[r²SCAN] Ga₅PBi₃Sb [Imm2] (remark: without LO-TO splitting): highest Γ-point phonon frequency = 298 cm^-1
[GGA-PBEsol] Tl₂ZrF₆ [P3̄m1], 7.5 GPa (remark: without LO-TO splitting): highest Γ-point phonon frequency = 592 cm^-1
[PET-OMat-S (machine-learned potential)] BeCdZn₂Te₄ [P4̄m2] (remark: without LO-TO splitting): highest Γ-point phonon frequency = 438 cm^-1
[rVV10] AlPGeS [P3m1] (remark: without LO-TO splitting): highest Γ-point phonon frequency = 423 cm^-1
[HSE] ordered Sn₀.₁₂₅Ge₀.₁₂₅Si₀.₇₅ [Pmm2] (remark: without LO-TO splitting): highest Γ-point phonon frequency = 493 cm^-1
[GGA-PBEsol] Ba2HfZrO6 [Fm-3m], at 20 GPa (remark: without LO-TO splitting): highest Γ-point phonon frequency = 929 cm^-1
[rVV10] ZrNb₂ReS₈ [P3m1] (remark: without LO-TO splitting): highest Γ-point phonon frequency = 380 cm^-1
[r²SCAN] Na₂ThSnS₄ [P2/m] (remark: without LO-TO splitting): highest Γ-point phonon frequency = 292 cm^-1
[r²SCAN] Cu₃O [P3̄1m], 6 GPa (remark: without LO-TO splitting): highest Γ-point phonon frequency = 466 cm^-1
[BEEF-vdW] Sc4InAl [P-6m2] (remark: without LO-TO splitting): highest Γ-point phonon frequency = 276 cm^-1
[r²SCAN] Mn₂CoIn [F4̄3m] (remark: not the ground state; without LO-TO splitting): highest Γ-point phonon frequency = 248 cm^-1
[r²SCAN] LiInTe2 [P-3m1], +0.75% uniaxial strain along [11-20] (remark: without LO-TO splitting): highest Γ-point phonon frequency = 235 cm^-1
[GGA-PBEsol] MgScPt [Cmcm], -4.5% (001) biaxial strain, out-of-plane dimension fixed (remark: without LO-TO splitting): highest Γ-point phonon frequency = 406 cm^-1
[HSE] Heusler MnCo₂Si, biaxially strained by +3% in the (110) plane (remark: without LO-TO splitting): highest Γ-point phonon frequency = 332 cm^-1
[PET-OMat-S (machine-learned potential)] Au₃Ga₂ [P3̄m1] (remark: without LO-TO splitting): highest Γ-point phonon frequency = 154 cm^-1
[SevenNet-l3i5 (machine-learned potential)] CaGaH5 [P21], +3% biaxial strain in the (001) plane, other dimensions held (remark: doubtful: it relaxed to a cell whose proportions differ from the given one's by over 8%; without LO-TO splitting): highest Γ-point phonon frequency = 1961 cm^-1
[AM05] Cs₂NaCdF₆ [Fm3̄m] (remark: without LO-TO splitting): highest Γ-point phonon frequency = 392 cm^-1
[PET-OMat-S (machine-learned potential)] Pb2CdSnSe4 [R-3m] (remark: without LO-TO splitting): highest Γ-point phonon frequency = 150 cm^-1
[GGA-PBEsol] Pb2CdSnS4 [R-3m] (remark: without LO-TO splitting): highest Γ-point phonon frequency = 241 cm^-1
[vdW-DF2] CIN [R3m], 1 GPa (remark: without LO-TO splitting): highest Γ-point phonon frequency = 2171 cm^-1 [measured: CIN (R3m) at ambient pressure: highest zone-centre phonon 2172 cm⁻¹ (78 K, Raman)]
[GGA-PBEsol] TaPd₂ [Immm], biaxially strained by -1.5% in the (100) plane (remark: without LO-TO splitting): highest Γ-point phonon frequency = 221 cm^-1
[GGA-PBEsol] ordered In₀.₇₅Ga₀.₂₅P₀.₇₅As₀.₂₅ [Amm2], biaxially strained by +1% in the (001) plane (remark: without LO-TO splitting): highest Γ-point phonon frequency = 326 cm^-1
[PET-OMAD-S (machine-learned potential)] TaZrC [P3m1], using the HfZrC cell parameters (remark: without LO-TO splitting): highest Γ-point phonon frequency = 591 cm^-1
[GGA-PBEsol] SrAuZn3 [I4mm] (remark: without LO-TO splitting): highest Γ-point phonon frequency = 175 cm^-1
[MACE-MPA-0 (machine-learned potential)] CdSnGeO5 [C2/c] (remark: without LO-TO splitting): highest Γ-point phonon frequency = 772 cm^-1
[GGA-PBEsol] Pb4SeTe3 [Pmmm] (remark: without LO-TO splitting): highest Γ-point phonon frequency = 114 cm^-1
[HSE] VNbP2 [P-3m1] (remark: without LO-TO splitting): highest Γ-point phonon frequency = 421 cm^-1
[r²SCAN] NiCuIn₄ [P4/mmm] (remark: without LO-TO splitting): highest Γ-point phonon frequency = 192 cm^-1
[r²SCAN] AuCu2SbS4 [I-42m], +2% uniaxial strain along [001] (remark: doubtful: the cell may not be fully relaxed; without LO-TO splitting): highest Γ-point phonon frequency = 317 cm^-1
[HSE06+D3] S [Cmme], at 1.5 GPa (remark: without LO-TO splitting): highest Γ-point phonon frequency = 779 cm^-1 [measured: S (orthorhombic (rhombic), Fddd) at ambient pressure: highest zone-centre phonon 473 cm⁻¹ (polycrystal, 300 K, Raman-active Ag internal mode, Raman scattering)]
[SOGGA] MoSi2-type Au2Al [I4/mmm], +1% biaxial strain in the (001) plane (remark: without LO-TO splitting): highest Γ-point phonon frequency = 205 cm^-1
[r²SCAN] anticotunnite magnesium germanide (remark: without LO-TO splitting): highest Γ-point phonon frequency = 302 cm^-1